LaNdO3 (P3m1); DFT-LDA; largest single-site spin moment (m$_{max}$): 2.962 μ_B
In3GaSe4 (I422), at 0.5 GPa; SCAN; calculated minimum direct band gap: 0.278 eV
MgCdHgSe$_3$ (P3m1, No. 156); PBEsol+D3(BJ); ΔE$_f$: -0.59 eV per atom
Ge$_3$S$_2$Se$_4$ (P-3m1, No. 164); DFT-LDA (remark: doubtful: it includes the strain energy of another functional's geometry); ΔE$_f$: -0.21 eV per atom
CsNdTe$_2$ (R-3m, No. 166); HSE06 hybrid DFT; net magnetic moment μ: 0.74 μB/atom
monoclinic HfO$_2$ (P2$_1$/c, No. 14), -1% biaxial strain in the (010) plane; GGA-PBEsol; volume per atom: 11.3 Å3/atom [experiment: unstrained HfO2 (P21/c): volume = 11.53 Å³/atom (diffraction)]
w-BN, +1.5% biaxial strain in the (0001) plane; DFT-LDA; calculated VBM–CBM gap: 5.16 eV [experiment: unstrained BN (phase not stated): band gap = 6.0 eV]
CaBe$_2$CS (P3m1, No. 156), +2.4% biaxial strain in the (0001) plane; GGA-PBE; ΔE vs. the undeformed cell: 9.549 meV/atom; mean in-plane normal stress in the tension-positive convention: 4.770 GPa